Relaxed structures from a DFT study of Pd on Al's site in Y3Al5O12 (Ia-3d)

They can include metastable forms and reference structures, such as a clean host or a free molecule. Learned potentials proposed many of the starting structures, and made any amorphous part.

A periodic cell (Al39O96PdY24, charge -3), relaxed in r2SCAN:
160
Lattice="0 0 -12.0104 0 12.0104 0 12.0104 0 0" pbc="T T T"
Al 8.991 7.519 -11.997
Al 3.066 10.512 -11.982
Y 9.05 10.503 -12.006
Al 6.028 12.004 -12.009
Y 3.08 1.493 -11.897
O 5.436 1.795 -11.621
O 6.587 4.234 -11.631
O 0.653 7.755 -11.628
O 11.191 9.994 -11.629
O 4.218 5.657 -11.433
O 10.22 6.413 -11.384
O 7.764 0.376 -11.337
O 2.052 11.658 -11.195
O 9.516 2.642 -10.787
O 8.387 8.626 -10.761
O 3.648 9.326 -10.788
O 2.597 3.47 -10.662
Y 12.009 2.956 -10.555
Al 6.01 3.023 -10.49
Y 6.001 9.003 -10.507
Al 11.976 8.954 -10.505
O 0.371 5.4 -10.219
O 6.365 6.618 -10.216
O 5.607 11.392 -10.217
O 11.624 0.817 -9.936
O 8.623 4.808 -9.608
O 2.637 7.205 -9.599
O 9.374 10.806 -9.551
O 3.423 1.265 -9.509
O 7.206 2.399 -9.357
O 1.201 9.566 -9.383
O 4.849 3.658 -9.32
O 10.788 8.365 -9.319
Y 1.471 0.026 -9.077
Y 7.496 0.003 -9.012
Al 3.036 3.037 -8.953
Al 8.994 3.004 -9.008
Al 1.505 5.988 -8.999
Y 4.498 6.009 -9.008
Al 7.499 6.02 -9.003
Y 10.51 6.002 -9.008
Al 2.992 9.003 -9.011
Al 9.008 9.013 -8.993
Al 4.492 11.995 -8.981
Al 10.496 0.022 -8.918
O 1.266 2.477 -8.611
O 10.766 3.623 -8.636
O 4.788 8.394 -8.622
O 7.208 9.616 -8.628
O 8.623 7.225 -8.385
O 3.371 10.77 -8.388
O 9.315 1.217 -8.341
O 2.657 4.83 -8.325
O 5.643 0.59 -7.781
O 6.374 5.427 -7.78
O 0.372 6.596 -7.789
O 11.633 11.338 -7.744
Y 6.019 3.012 -7.497
Al 12.003 3.011 -7.535
Y 0.004 9.021 -7.497
Al 5.995 9.012 -7.5
O 3.647 2.659 -7.182
O 8.375 3.393 -7.23
O 2.39 8.634 -7.211
O 9.598 9.376 -7.203
O 1.791 0.377 -6.609
O 10.21 5.651 -6.62
O 4.221 6.387 -6.593
O 7.78 11.638 -6.584
O 11.39 1.785 -6.414
O 0.582 4.227 -6.382
O 6.596 7.798 -6.371
O 5.393 10.224 -6.368
Al 0.005 0.005 -6.007
Al 6.001 0.005 -5.998
Al 3.003 1.51 -6.007
Y 9 1.51 -5.998
Y 3.004 4.508 -5.984
Al 8.988 4.523 -6.029
Al 5.997 6.017 -6.002
Al 12.004 6.01 -6.01
Al 2.997 7.508 -5.998
Y 9.004 7.516 -6.008
Y 2.999 10.518 -6.006
Al 8.997 10.51 -5.992
O 6.605 1.796 -5.634
O 5.406 4.231 -5.629
O 11.418 7.797 -5.643
O 0.619 10.226 -5.6
O 4.221 0.379 -5.418
O 7.778 5.649 -5.412
O 1.785 6.373 -5.399
O 10.217 11.642 -5.404
O 2.408 2.645 -4.799
O 9.575 3.393 -4.83
O 3.611 8.632 -4.79
O 8.354 9.359 -4.819
Al 5.996 3.007 -4.504
Y 12.003 3.008 -4.522
Al 0.005 9.002 -4.481
Y 5.989 9.015 -4.5
O 0.379 0.665 -4.26
O 11.619 5.434 -4.234
O 5.622 6.612 -4.221
O 6.359 11.424 -4.217
O 2.689 10.8 -3.653
O 8.627 1.237 -3.631
O 3.382 4.796 -3.611
O 9.348 7.207 -3.647
O 4.794 2.393 -3.376
O 7.205 3.627 -3.385
O 1.232 8.389 -3.371
O 10.731 9.528 -3.414
Al 1.502 11.993 -3.056
Y 4.505 0.01 -2.983
Al 7.521 0.008 -3.014
Al 2.985 2.997 -2.984
Al 8.995 3.029 -3.023
Y 1.487 6.003 -3.001
Al 4.499 6.01 -2.997
Y 7.497 6.013 -3.005
Al 10.493 6.02 -3.011
Al 2.996 9.019 -2.993
Al 8.977 8.99 -3.027
Y 10.536 11.979 -2.997
O 10.762 2.552 -2.726
O 1.201 3.664 -2.714
O 7.189 8.368 -2.655
O 4.8 9.606 -2.638
O 8.588 10.736 -2.497
O 2.638 1.2 -2.447
O 9.337 4.829 -2.414
O 3.369 7.218 -2.392
O 0.382 11.11 -2.088
O 6.412 0.621 -1.78
O 5.643 5.415 -1.793
O 11.625 6.613 -1.795
Y 6 3.019 -1.499
Al 12.007 3.048 -1.517
Al 6.013 9.01 -1.505
Y 11.971 9.053 -1.465
O 9.522 8.605 -1.256
O 8.362 2.691 -1.223
O 3.671 3.391 -1.234
O 2.452 9.384 -1.197
O 9.86 0.309 -0.876
O 4.283 11.623 -0.652
O 1.78 5.607 -0.619
O 7.783 6.376 -0.586
Pd 11.82 0.9 -0.48
O 1.202 2.424 -0.352
O 11.315 4.276 -0.394
O 5.418 7.797 -0.375
O 6.621 10.214 -0.365
Al 8.944 1.519 -0.025
Al 3.001 4.478 -0.006
Y 9.018 4.516 -0.005
Al 5.997 6.013 0
Al 12.005 6 -0.003
Y 2.983 7.498 -0.002

A periodic cell (Al39O96PdY24, charge -2, atomic moments summing to 1 μB), relaxed in r2SCAN:
160
Lattice="0 0 -12.0104 0 12.0104 0 12.0104 0 0" pbc="T T T"
Pd 0 0.004 -12.009
Y 2.995 1.5 -11.979
Y 9.016 4.523 -12.002
Al 9.003 7.529 -12.003
Al 3.084 10.493 -11.99
O 5.404 1.794 -11.634
O 6.592 4.225 -11.634
O 0.694 7.725 -11.626
O 11.06 9.761 -11.615
O 7.751 0.376 -11.352
O 4.219 5.641 -11.425
O 10.232 6.421 -11.383
O 2.05 11.632 -11.195
O 9.573 2.627 -10.809
O 8.379 8.633 -10.771
O 3.654 9.319 -10.793
O 2.52 3.419 -10.716
Y 0.046 2.992 -10.543
Al 6.003 3.009 -10.501
Al 11.974 8.867 -10.48
Y 6.014 8.998 -10.51
O 0.377 5.389 -10.214
O 6.367 6.608 -10.218
O 5.605 11.39 -10.226
O 11.625 0.826 -9.968
O 8.632 4.793 -9.613
O 2.642 7.202 -9.598
O 9.384 10.805 -9.563
O 3.404 1.254 -9.534
O 7.217 2.402 -9.371
O 1.191 9.555 -9.393
O 4.829 3.64 -9.344
O 10.791 8.321 -9.279
Y 1.487 0.025 -9.028
Al 3.037 3.022 -8.974
Al 9.01 2.996 -9.014
Al 1.511 5.986 -8.996
Y 4.505 6.005 -9.005
Al 7.501 6.004 -9.008
Y 10.509 5.99 -8.992
Al 2.994 8.997 -9.015
Al 9.01 9.006 -9.001
Al 4.491 11.999 -8.996
Y 7.498 12.001 -9.017
Al 10.495 0.019 -8.93
O 1.263 2.465 -8.612
O 10.779 3.614 -8.638
O 4.791 8.393 -8.627
O 7.214 9.615 -8.629
O 9.324 1.215 -8.353
O 2.659 4.809 -8.355
O 8.618 7.214 -8.387
O 3.366 10.774 -8.398
O 5.643 0.589 -7.791
O 6.377 5.407 -7.786
O 0.383 6.585 -7.781
O 11.64 11.354 -7.755
Y 6.02 3.008 -7.505
Al 12.007 3.008 -7.527
Y 0.007 9.014 -7.492
Al 6.002 9.006 -7.504
O 3.648 2.65 -7.194
O 8.397 3.385 -7.216
O 2.394 8.633 -7.215
O 9.601 9.375 -7.207
O 1.795 0.372 -6.611
O 10.219 5.642 -6.611
O 4.224 6.378 -6.602
O 7.786 11.638 -6.592
O 11.396 1.782 -6.409
O 0.591 4.216 -6.372
O 6.602 7.789 -6.376
O 5.397 10.22 -6.373
Al 0 0 -6.005
Al 6.006 0.001 -6.005
Al 3.012 1.504 -6.013
Y 9.003 1.503 -5.998
Y 3.01 4.502 -5.998
Al 9.009 4.509 -6.005
Al 0.001 6.006 -6.005
Al 6.006 6.006 -6.005
Al 3.004 7.503 -6.006
Y 9.001 7.509 -6.012
Y 3.008 10.508 -6.012
Al 8.999 10.507 -5.997
O 6.614 1.792 -5.637
O 5.41 4.222 -5.635
O 11.42 7.795 -5.639
O 0.616 10.229 -5.602
O 4.226 0.373 -5.418
O 7.788 5.634 -5.408
O 1.792 6.37 -5.4
O 10.217 11.639 -5.4
O 2.41 2.636 -4.803
O 9.618 3.379 -4.795
O 3.615 8.627 -4.794
O 8.364 9.362 -4.816
Al 6.01 3.006 -4.506
Y 12.004 2.997 -4.52
Al 0.004 9.003 -4.484
Y 5.992 9.004 -4.505
O 0.372 0.657 -4.255
O 11.629 5.427 -4.229
O 5.635 6.605 -4.225
O 6.369 11.422 -4.22
O 9.352 7.203 -3.655
O 2.686 10.796 -3.657
O 8.646 1.237 -3.612
O 3.393 4.798 -3.624
O 4.798 2.397 -3.381
O 7.221 3.619 -3.383
O 1.233 8.398 -3.373
O 10.749 9.547 -3.398
Al 1.516 11.993 -3.079
Y 4.513 0.01 -2.994
Al 7.52 0.012 -3.014
Al 3.001 3.006 -3.01
Al 9.017 3.014 -2.996
Y 1.502 6.022 -3.019
Al 4.51 6.008 -3.003
Y 7.507 6.006 -3.006
Al 10.501 6.025 -3.015
Al 3.002 9.016 -2.997
Al 8.974 8.989 -3.036
Y 10.524 11.987 -2.982
O 1.22 3.692 -2.733
O 7.183 8.372 -2.666
O 10.82 2.456 -2.618
O 4.794 9.61 -2.639
O 8.607 10.758 -2.477
O 2.627 1.207 -2.447
O 9.369 4.81 -2.413
O 3.379 7.219 -2.397
O 0.386 11.188 -2.04
O 6.406 0.621 -1.785
O 5.645 5.404 -1.793
O 11.634 6.623 -1.797
Y 5.998 3.014 -1.5
Al 0.037 3.146 -1.531
Al 6.009 9.002 -1.51
Y 11.966 9.02 -1.468
O 9.492 8.592 -1.294
O 8.357 2.693 -1.218
O 3.633 3.379 -1.24
O 2.437 9.384 -1.201
O 9.961 0.38 -0.816
O 4.26 11.635 -0.658
O 1.78 5.591 -0.628
O 7.792 6.371 -0.586
O 0.955 2.254 -0.397
O 11.317 4.286 -0.384
O 5.419 7.787 -0.377
O 6.607 10.218 -0.376
Al 6.005 0 0
Al 8.926 1.519 -0.02
Al 3.008 4.482 -0.008
Al 0 6.006 0
Al 6.006 6.006 0
Y 2.995 7.489 -0.008
Y 9.017 10.511 -0.031

A periodic cell (Al39O96PdY24, atomic moments summing to 0.9 μB), relaxed in r2SCAN:
160
Lattice="0 0 -12.0104 0 12.0104 0 12.0104 0 0" pbc="T T T"
Y 3.031 1.512 -11.997
Al 8.971 1.517 -12
Y 9.008 4.509 -12.005
Al 9.004 7.504 -12.007
O 5.401 1.792 -11.64
O 6.609 4.22 -11.642
O 0.615 7.782 -11.646
O 11.331 10.13 -11.644
O 7.78 0.366 -11.395
O 4.22 5.638 -11.409
O 10.224 6.381 -11.402
O 1.878 11.639 -11.325
O 9.602 2.632 -10.792
O 2.415 3.384 -10.787
O 8.405 8.642 -10.791
O 3.623 9.367 -10.797
Y 0.013 3.028 -10.482
Al 6.004 3.011 -10.508
Al 0.009 8.97 -10.494
Y 6.005 9.003 -10.505
O 0.372 5.407 -10.219
O 6.375 6.614 -10.222
O 5.627 11.405 -10.227
O 11.638 0.782 -9.991
O 3.377 1.229 -9.599
O 8.637 4.793 -9.611
O 2.632 7.227 -9.615
O 9.391 10.81 -9.598
O 7.216 2.403 -9.379
O 4.796 3.621 -9.375
O 10.797 8.391 -9.363
O 1.211 9.614 -9.379
Y 1.494 0.036 -8.96
Al 4.501 0.001 -9.007
Al 3.015 3.021 -8.999
Al 9.002 3.005 -9
Al 1.505 6.011 -9.004
Y 4.506 6.013 -9.003
Al 7.506 6.008 -9.005
Y 10.507 6.006 -9
Al 3.001 9.014 -9.01
Al 9.012 9.013 -9.003
Y 7.497 12.009 -9.005
Al 10.489 0.015 -8.924
O 1.25 2.448 -8.61
O 10.789 3.615 -8.632
O 4.791 8.406 -8.636
O 7.222 9.617 -8.639
O 9.333 1.22 -8.359
O 2.645 4.808 -8.395
O 8.637 7.223 -8.401
O 3.371 10.797 -8.403
O 5.637 0.602 -7.794
O 6.374 5.403 -7.792
O 0.371 6.608 -7.791
O 11.635 11.368 -7.752
Al -0.001 3.013 -7.505
Y 6.007 3.008 -7.506
Y 0.003 9.012 -7.496
Al 6.009 9.009 -7.506
O 3.627 2.642 -7.215
O 8.395 3.381 -7.215
O 2.397 8.638 -7.222
O 9.608 9.376 -7.216
O 1.795 0.373 -6.615
O 10.222 5.636 -6.609
O 4.221 6.375 -6.61
O 7.787 11.635 -6.603
O 11.398 1.785 -6.394
O 0.602 4.222 -6.368
O 6.609 7.791 -6.378
O 5.4 10.222 -6.374
Al 0 0 -6.005
Al 6.006 0 -6.005
Al 3.013 1.507 -6.011
Y 8.995 1.505 -6.001
Y 3.006 4.505 -6.005
Al 9.008 4.505 -6.001
Al 0 6.005 -6.005
Al 6.005 6.005 -6.005
Al 3.003 7.504 -6.01
Y 9.005 7.504 -6.005
Y 3.016 10.504 -6.01
Al 8.998 10.503 -5.999
O 6.612 1.788 -5.637
O 5.402 4.219 -5.633
O 11.409 7.788 -5.643
O 0.613 10.225 -5.617
O 4.224 0.375 -5.407
O 7.791 5.635 -5.401
O 1.789 6.374 -5.401
O 10.216 11.637 -5.396
O 2.403 2.633 -4.795
O 9.614 3.371 -4.788
O 3.616 8.628 -4.795
O 8.384 9.367 -4.795
Al 6.003 3 -4.505
Y 12.008 2.998 -4.515
Al 0.001 8.997 -4.505
Y 6.004 9.002 -4.505
O 0.376 0.641 -4.259
O 11.64 5.402 -4.22
O 5.637 6.606 -4.219
O 6.374 11.408 -4.217
O 2.678 10.79 -3.652
O 8.64 1.213 -3.607
O 3.374 4.787 -3.61
O 9.366 7.202 -3.616
O 4.789 2.393 -3.372
O 7.22 3.604 -3.375
O 1.222 8.394 -3.378
O 10.761 9.561 -3.401
Al 1.522 11.995 -3.087
Y 10.516 11.974 -3.051
Y 4.514 0.001 -3.006
Al 3 2.997 -3.008
Al 9.009 2.996 -3.001
Y 1.504 6.004 -3.011
Al 4.505 6.002 -3.005
Y 7.505 5.997 -3.008
Al 10.506 5.998 -3.006
Al 3.01 9.004 -3.01
Al 8.995 8.989 -3.012
Al 7.511 12.008 -3.003
O 10.8 2.395 -2.631
O 1.214 3.618 -2.648
O 7.215 8.389 -2.635
O 4.794 9.607 -2.631
O 2.62 1.199 -2.413
O 9.378 4.783 -2.395
O 3.374 7.217 -2.399
O 8.634 10.78 -2.412
O 0.373 11.227 -2.019
O 6.384 0.605 -1.784
O 5.636 5.396 -1.789
O 11.64 6.603 -1.792
Y 6.006 3.007 -1.505
Al 12.002 3.039 -1.517
Al 6.007 8.999 -1.502
Y 11.998 8.981 -1.528
O 8.388 2.643 -1.213
O 3.606 3.368 -1.219
O 9.596 8.626 -1.224
O 2.409 9.378 -1.219
O 10.133 0.371 -0.685
O 1.787 5.629 -0.609
O 7.791 6.371 -0.601
O 4.231 11.644 -0.616
O 0.68 1.879 -0.366
O 11.396 4.227 -0.364
O 5.402 7.79 -0.368
O 6.61 10.218 -0.37
Pd 0 -0.001 0
Al 6.005 0 0
Al 3.007 4.505 -0.004
Al 0 6.005 0
Al 6.005 6.005 0
Y 3.003 7.501 -0.005
Al 3.04 10.493 -0.011
Y 8.98 10.498 -0.013

A periodic cell (Al19O48PdY12, charge +2, net moment 1 μB), relaxed in HSE06:
80
Lattice="6.0052 6.0052 -6.0052 6.0052 6.0052 6.0052 6.0052 -6.0052 -6.0052" pbc="T T T"
O 11.609 0.612 -10.228
Al 10.462 -0.031 -8.969
O 13.216 2.384 -8.647
O 9.369 1.217 -8.396
Al 12.005 2.989 -7.501
O 8.373 3.393 -7.228
O 7.794 -0.357 -6.617
O 6.638 -4.166 -6.355
O 11.409 1.782 -6.359
O 12.613 4.208 -6.373
Al 9.002 -1.491 -6.015
Al 6.007 0 -6.007
Y 9.002 1.503 -6.013
Al 9.045 4.485 -6.022
Y 14.935 4.471 -6.021
O 6.609 1.785 -5.641
O 10.217 -0.358 -5.404
O 7.833 5.654 -5.373
O 13.802 6.365 -5.412
O 8.408 -2.625 -4.794
O 14.401 2.623 -4.794
O 9.614 3.366 -4.796
Y 6.04 -2.895 -4.481
Al 6.031 2.972 -4.483
Y 12.003 3.007 -4.506
O 6.374 -0.602 -4.214
O 12.372 0.588 -4.199
O 11.652 5.397 -4.221
O 8.639 1.207 -3.614
O 15.368 4.787 -3.626
O 9.383 7.218 -3.611
O 4.798 2.399 -3.369
O 7.226 3.629 -3.371
O 13.223 8.401 -3.376
Y 10.469 -0.011 -3.081
Al 3.004 -3.002 -3.004
Y 4.517 0.01 -2.997
Al 7.499 0.005 -2.993
Al 3.004 3.003 -3.005
Al 9.009 3.003 -3.004
Al 10.519 6.001 -3.015
Y 13.504 5.994 -3.012
Y 7.549 6.017 -2.928
O 4.796 -2.395 -2.632
O 10.793 2.378 -2.638
O 13.22 3.606 -2.64
O 8.636 -1.212 -2.397
O 2.65 1.219 -2.383
O 9.38 4.798 -2.394
O 6.367 0.61 -1.787
O 5.646 5.417 -1.81
O 11.645 6.607 -1.795
Y 6.015 2.999 -1.504
Al 11.987 3.033 -1.526
Y 11.978 8.902 -1.527
O 8.405 2.64 -1.213
O 3.618 3.382 -1.215
O 9.61 8.63 -1.215
O 4.216 -0.358 -0.597
O 10.185 0.353 -0.636
O 7.801 6.363 -0.605
O 11.409 4.221 -0.368
Pd 0 -0.001 -0.001
Al 6.007 0 -0.002
Y 3.084 1.536 0.013
Al 8.974 1.521 0.013
Y 9.017 4.502 0.005
Al 6.006 6.005 -0.002
Al 9.016 7.496 0.006
O 11.379 10.17 0.346
O 5.406 1.798 0.365
O 6.609 4.224 0.35
O 10.224 6.363 0.608
O 9.645 2.614 1.22
Al 6.013 3.017 1.493
O 8.65 4.789 2.388
O 4.802 3.622 2.638
Al 3.004 3.003 3.001
Al 7.556 6.037 2.96
O 6.409 5.395 4.22

A periodic cell (Al19O48PdY12, charge +1), relaxed in HSE06 with forces of up to 0.16 eV/Å left:
80
Lattice="6.0052 6.0052 -6.0052 6.0052 6.0052 6.0052 6.0052 -6.0052 -6.0052" pbc="T T T"
O 11.656 0.638 -10.177
Al 10.493 -0.017 -8.982
O 13.223 2.401 -8.64
O 9.373 1.21 -8.403
Al 12.008 2.997 -7.502
O 8.395 3.368 -7.221
O 7.793 -0.363 -6.613
O 6.644 -4.171 -6.366
O 11.406 1.788 -6.369
O 12.616 4.211 -6.37
Al 9.003 -1.494 -6.01
Y 9.002 1.496 -6.014
Al 9.037 4.484 -6.024
Y 14.959 4.482 -6.02
O 6.607 1.787 -5.642
O 10.218 -0.362 -5.402
O 7.84 5.646 -5.369
O 13.799 6.369 -5.406
O 8.406 -2.63 -4.795
O 14.407 2.633 -4.795
O 9.617 3.363 -4.798
Y 6.018 -2.943 -4.49
Al 6.023 2.975 -4.484
Y 12.007 3 -4.501
O 6.369 -0.602 -4.213
O 12.377 0.603 -4.219
O 11.647 5.4 -4.22
O 8.638 1.211 -3.612
O 15.381 4.792 -3.618
O 9.38 7.218 -3.609
O 4.796 2.395 -3.364
O 7.222 3.617 -3.37
O 13.224 8.4 -3.377
Y 10.492 -0.013 -3.061
Al 3.004 -3.003 -3.005
Y 4.501 0.006 -3.003
Al 7.502 0.005 -3
Al 3.004 3.004 -3.004
Al 9.01 3.003 -3.004
Al 10.515 6.002 -3.01
Y 13.508 6 -3.006
Y 7.533 6.017 -2.946
O 4.797 -2.396 -2.633
O 10.797 2.386 -2.637
O 13.223 3.612 -2.641
O 8.637 -1.212 -2.401
O 2.637 1.217 -2.388
O 9.381 4.793 -2.396
O 6.368 0.605 -1.789
O 5.645 5.405 -1.788
O 11.646 6.61 -1.795
Y 6.013 3.009 -1.501
Al 11.994 3.03 -1.523
Y 11.999 8.95 -1.527
O 8.401 2.64 -1.212
O 3.611 3.375 -1.212
O 9.612 8.638 -1.215
O 4.22 -0.365 -0.604
O 10.177 0.358 -0.639
O 7.801 6.371 -0.605
O 11.41 4.219 -0.367
Al 6.006 0.001 -0.001
Y 3.061 1.52 0.012
Al 8.982 1.52 0.015
Y 9.015 4.507 0.004
Al 6.007 6.006 0
Al 12.011 6.005 -0.002
Al 9.015 7.503 0.003
O 5.403 1.795 0.361
O 6.613 4.218 0.362
O 11.375 10.175 0.357
O 10.224 6.37 0.605
O 9.624 2.636 1.213
Al 6.011 3.008 1.494
O 8.647 4.793 2.392
O 4.794 3.607 2.629
Al 3.005 3.003 3
Al 7.53 6.023 2.973
O 6.367 5.368 4.168
Pd 6.007 6.004 6.002

A periodic cell (Al19O48PdY12, net moment 1 μB), relaxed in HSE06 with forces of up to 0.14 eV/Å left:
80
Lattice="6.0052 6.0052 -6.0052 6.0052 6.0052 6.0052 6.0052 -6.0052 -6.0052" pbc="T T T"
O 11.648 0.756 -10.001
Al 9.012 2.993 -9.01
Al 10.495 0.005 -8.928
O 13.256 2.429 -8.616
O 9.335 1.205 -8.361
Al 12.015 2.996 -7.507
O 8.412 3.369 -7.217
O 7.791 -0.387 -6.608
O 6.676 -4.152 -6.374
O 11.405 1.777 -6.391
O 12.616 4.205 -6.365
Al 9.005 -1.513 -6.004
Al 6.01 -0.009 -6.007
Y 8.996 1.486 -6.008
Al 9.044 4.482 -6.012
Y 14.993 4.486 -6.019
Pd 6.011 5.996 -6.008
Al 12.015 5.996 -6.007
O 6.621 1.777 -5.647
O 10.218 -0.375 -5.4
O 13.799 6.357 -5.396
O 7.87 5.627 -5.333
O 8.405 -2.645 -4.793
O 14.424 2.635 -4.798
O 9.631 3.347 -4.798
Y 6.02 -2.995 -4.481
Al 6.015 2.962 -4.49
Y 12.013 2.985 -4.509
O 12.389 0.635 -4.257
O 6.375 -0.603 -4.21
O 11.639 5.395 -4.222
O 8.645 1.209 -3.61
O 15.397 4.798 -3.591
O 9.372 7.204 -3.604
O 4.8 2.376 -3.354
O 7.217 3.598 -3.372
O 13.23 8.391 -3.379
Y 10.52 -0.038 -3.051
Y 4.511 -0.004 -3
Al 7.517 -0.005 -3.001
Al 3.007 2.994 -3.004
Al 9.013 2.993 -3.004
Y 7.51 6.024 -2.957
Al 10.507 5.992 -3.007
Y 13.507 5.991 -3.009
Al 9.013 8.999 -3.005
O 13.225 3.611 -2.652
O 4.797 -2.405 -2.631
O 10.808 2.387 -2.635
O 8.653 -1.217 -2.405
O 2.627 1.191 -2.416
O 9.381 4.777 -2.398
O 6.385 0.591 -1.787
O 5.638 5.354 -1.751
O 11.648 6.591 -1.797
Y 6.014 3.004 -1.495
Al 12.009 3.026 -1.517
Y 12.005 8.981 -1.534
O 8.395 2.638 -1.211
O 3.602 3.354 -1.21
O 9.62 8.633 -1.216
O 10.156 0.358 -0.675
O 4.227 -0.372 -0.614
O 7.807 6.364 -0.608
O 11.403 4.21 -0.36
Y 3.033 1.499 0.011
Al 8.982 1.503 0.003
Y 9.028 4.501 -0.003
Al 6.01 5.996 -0.001
Al 9.02 7.501 -0.004
O 5.409 1.782 0.356
O 6.621 4.211 0.384
O 11.35 10.138 0.364
O 10.234 6.375 0.6
O 9.614 2.617 1.208
Al 6.01 2.99 1.498
O 8.69 4.781 2.35
O 4.768 3.559 2.606
Al 7.532 5.982 2.919
O 6.379 5.231 3.992

A periodic cell (Al19O48PdY12, charge -1, net moment 2 μB), relaxed in HSE06 with forces of up to 0.11 eV/Å left:
80
Lattice="6.0052 6.0052 -6.0052 6.0052 6.0052 6.0052 6.0052 -6.0052 -6.0052" pbc="T T T"
O 11.639 0.761 -10.013
Al 9.012 2.994 -9.01
Al 10.501 0.007 -8.935
O 13.246 2.419 -8.636
O 9.336 1.202 -8.36
Al 12.017 2.992 -7.52
O 8.433 3.376 -7.204
O 7.789 -0.406 -6.609
O 6.78 -4.017 -6.384
O 11.414 1.771 -6.403
O 12.611 4.198 -6.37
Al 9.011 -1.522 -6.005
Al 6.01 -0.009 -6.007
Y 8.995 1.481 -6.007
Al 9.086 4.481 -5.99
Y 15.016 4.498 -6.028
Pd 6.01 5.996 -6.007
Al 12.015 5.996 -6.007
O 6.654 1.749 -5.641
O 10.219 -0.373 -5.41
O 13.772 6.362 -5.362
O 8.007 5.618 -5.237
O 8.438 -2.637 -4.776
O 14.418 2.632 -4.791
O 9.662 3.315 -4.797
Y 6.03 -3.01 -4.51
Al 5.993 2.92 -4.493
Y 12.015 2.977 -4.511
O 6.373 -0.604 -4.209
O 12.381 0.636 -4.249
O 11.619 5.395 -4.227
O 8.65 1.207 -3.605
O 15.402 4.798 -3.585
O 9.388 7.228 -3.58
O 7.208 3.573 -3.388
O 13.231 8.398 -3.367
O 4.8 2.344 -3.326
Y 4.512 -0.008 -2.988
Al 7.524 -0.011 -3.003
Y 10.515 -0.03 -3.007
Al 3.007 2.994 -3.004
Al 9.013 2.993 -3.004
Y 7.512 6.016 -3.001
Al 10.501 5.998 -3.005
Y 13.509 5.995 -3.02
Al 9.013 8.999 -3.005
O 13.226 3.644 -2.681
O 4.794 -2.412 -2.643
O 10.818 2.413 -2.62
O 8.637 -1.241 -2.429
O 2.623 1.19 -2.423
O 9.376 4.779 -2.404
O 6.406 0.592 -1.782
O 5.645 5.352 -1.759
O 11.651 6.592 -1.799
Y 6.011 3.011 -1.495
Al 12.032 3.067 -1.516
Y 11.995 8.997 -1.502
O 8.363 2.671 -1.212
O 3.607 3.356 -1.217
O 9.587 8.624 -1.233
O 10.018 0.367 -0.772
O 4.253 -0.376 -0.647
O 7.806 6.362 -0.598
O 11.37 4.239 -0.367
Y 3.01 1.488 0.019
Al 8.939 1.505 -0.018
Y 9.029 4.506 -0.002
Al 6.01 5.996 -0.001
Al 9.014 7.51 -0.003
O 5.414 1.788 0.361
O 6.612 4.216 0.395
O 11.245 10.004 0.375
O 10.236 6.394 0.601
O 9.592 2.61 1.195
Al 6.008 2.994 1.512
O 8.689 4.784 2.35
O 4.779 3.569 2.626
Al 7.525 5.98 2.927
O 6.387 5.226 4.005

A periodic cell (Al19O48PdY12, charge -2, net moment 1 μB), relaxed in HSE06:
80
Lattice="6.0052 6.0052 -6.0052 6.0052 6.0052 6.0052 6.0052 -6.0052 -6.0052" pbc="T T T"
O 11.617 0.817 -9.983
Al 10.496 0.024 -8.935
O 13.232 2.44 -8.661
O 9.322 1.211 -8.356
Al 12.009 3.005 -7.543
O 8.435 3.39 -7.208
O 7.774 -0.414 -6.624
O 6.932 -3.763 -6.413
O 11.412 1.781 -6.424
O 12.593 4.209 -6.382
Al 9 -1.521 -6.015
Al 12.008 0.004 -6.013
Y 8.988 1.485 -6.014
Al 9.088 4.495 -5.993
Y 15.035 4.51 -6.036
O 6.698 1.729 -5.637
O 10.21 -0.359 -5.431
O 13.759 6.375 -5.356
O 8.044 5.626 -5.214
O 14.397 2.64 -4.791
O 9.663 3.316 -4.807
O 8.486 -2.603 -4.747
Y 6.033 -3.02 -4.548
Al 5.971 2.866 -4.485
Y 12.01 2.987 -4.528
O 12.365 0.657 -4.255
O 6.371 -0.595 -4.213
O 11.595 5.415 -4.24
O 8.655 1.218 -3.602
O 15.404 4.813 -3.581
O 9.376 7.244 -3.589
O 7.189 3.562 -3.403
O 13.232 8.409 -3.371
O 4.796 2.315 -3.287
Al 9.006 -2.998 -3.01
Y 4.508 -0.002 -2.985
Al 7.527 -0.004 -3.008
Y 10.522 -0.018 -2.976
Al 9.005 3.007 -3.011
Al 15.011 3.007 -3.011
Y 7.492 6.032 -3.045
Al 10.483 6.017 -3.014
Y 13.499 6.018 -3.037
O 4.779 -2.395 -2.653
O 13.215 3.702 -2.736
O 10.821 2.451 -2.618
O 8.635 -1.228 -2.431
O 2.607 1.202 -2.442
O 9.356 4.795 -2.419
O 6.414 0.598 -1.782
O 5.646 5.356 -1.767
O 11.638 6.607 -1.808
Y 6 3.026 -1.492
Al 12.04 3.151 -1.538
Y 11.98 9.032 -1.477
O 9.527 8.617 -1.273
O 8.348 2.696 -1.216
O 3.615 3.374 -1.232
O 9.968 0.388 -0.806
O 4.25 -0.363 -0.667
O 7.8 6.375 -0.593
O 11.311 4.284 -0.384
Al 6.002 0.004 -0.009
Pd 12.008 0.01 -0.004
Y 2.978 1.504 0.015
Al 8.921 1.518 -0.028
Y 9.019 4.528 -0.01
Al 12.007 6.009 -0.008
Al 9.01 7.535 -0.007
O 5.416 1.804 0.36
O 6.599 4.233 0.402
O 11.086 9.783 0.388
O 10.235 6.427 0.603
O 9.575 2.624 1.186
Al 6.001 3.009 1.52
O 8.687 4.801 2.335
O 4.781 3.576 2.64
Al 7.514 5.99 2.916
Al 9.005 3.007 2.994
O 6.394 5.202 3.968
